| Crystal | Symmetry | System | Method | Remark | Result | measured |
|---|---|---|---|---|---|---|
| full-Heusler FeCo2Ge | - | - | PBEsol | - | average volume per atom 11 Å³ per atom | - |
| orthorhombic Ta3NbC4 | Pmmm, orthorhombic | neutral V_C defect (site 2 of 3), 32-atom supercell, referenced to the pure elements | PET-MAD-S 1.6 (machine-learned potential) | - | formation enthalpy 0.6 eV | - |
| CdZn3O4 | Pm | - | r2SCAN | - | electron band mass 0.14 m_0 | - |
| NbW4 | Fmmm | (010) surface, 6.7 Å film | PBE | doubtful: it includes the strain energy of another functional's geometry | surface energy 3.3 J/m^2 | - |
| monoclinic SnSi2O6 | C2, monoclinic | neutral V_O defect (site 3 of 3), 36-atom supercell, referenced to the pure elements | PBEsol | - | formation enthalpy 3.5 eV | - |
| beta-InSe | - | - | HSE06 | - | calculated smallest direct gap 1.162 eV | band gap 1.34 eV (single crystal, 17 K, optical absorption edge) |
| AlB2-type YB2 | P6/mmm | neutral O interstitial, 24-atom cell, Y-rich | TPSS | doubtful: it includes the strain energy of another functional's geometry | formation enthalpy -2.0 eV | - |
| NiAs-type SnCu (11-20) surface | P6_3/mmc, hexagonal | 6.2 Å thin film | MACE-MPA-0 (machine-learned potential) | - | surface energy 0.7 J/m^2 | - |
| rhombohedral NaMoO2 (11-20) surface | R-3m, rhombohedral | 4.2 Å thin film | PBE | doubtful: it includes the strain energy of another functional's geometry | surface energy 1.1 J/m^2 | - |
| ZrGe3Si2N8 | R-3m | neutral Si vacancy, 28-atom cell, from the pure elements | PBEsol | - | formation enthalpy 10.0 eV | - |
| hexagonal La2Ru6Si3Ge | P-6m2, hexagonal | - | optB88-vdW | - | electronic DOS in a window of about ±0.4 eV centered on the Fermi energy 0.846 states/eV per atom | - |
| monoclinic Ga2O3 (100) surface | - | 18.2 Å thin film | PBE | - | ionisation energy 7.0 eV | - |
| InGaN2 | Pmn21 | (100) surface, 8.4 Å film | HSE06@PBE | - | CBM depth below vacuum 4.4 eV | - |
| β-Ge3N4 | P6_3/m, hexagonal | - | PBE | - | calculated largest spacing between adjacent energy levels near the Fermi level 2.108 eV; calculated energy separation between the highest filled and lowest empty states 2.108 eV | - |
| LiNbO3-type LiTaO3 (11-20) surface | - | 10.3 Å thin film | PBE | - | CBM depth below vacuum 3.3 eV | - |
| cotunnite (PbCl2) | Pnma, orthorhombic | In_Pb defect, 1/8 substitution | PBEsol | - | substitutional energy 1.3 eV | - |
| polar orthorhombic ZrO2 (100) surface | - | 5.3 Å thin film | PBEsol | doubtful: the cells may differ in a second way, such as a distortion that only some of them made, so their differences needn't come from the stated change | ⟨dNN⟩ 1.999 angstrom; smallest interatomic separation 1.994 angstrom | - |
| delafossite CuInO2 | - | - | PBE+U | - | calculated largest spacing between adjacent energy levels near the Fermi level 0.336 eV; calculated energy separation between the highest filled and lowest empty states 0.336 eV | - |
| InN | - | (11-20) slab, ~7 Å thick | HSE06@PBE | - | ionisation energy 6.0 eV | - |
| orthorhombic MoAl2 | Cmmm, orthorhombic | - | PBE | - | average volume per atom 15 Å³ per atom | - |
| cubic Ti2MoAl (110) surface | Fm-3m, cubic | 8.9 Å thin film | PBEsol | - | vacuum work function 4.5 eV | - |
| monoclinic Sn2Si3CGe4 | Cm, monoclinic | - | PBEsol | - | calculated electronic band gap 0.0 eV | - |
| monoclinic Ge2STe (010) surface | Cm, monoclinic | 8.1 Å thin film | PBE | - | ⟨dNN⟩ 2.518 angstrom; slab thickness d between the centres of the outermost atoms 6.364 angstrom; smallest interatomic separation 2.369 angstrom | - |
| Cu3SSe2 | Cmcm | P substituting for Se, 1 in 12 | r2SCAN | doubtful: it includes the strain energy of another functional's geometry | substitutional energy 0.4 eV | - |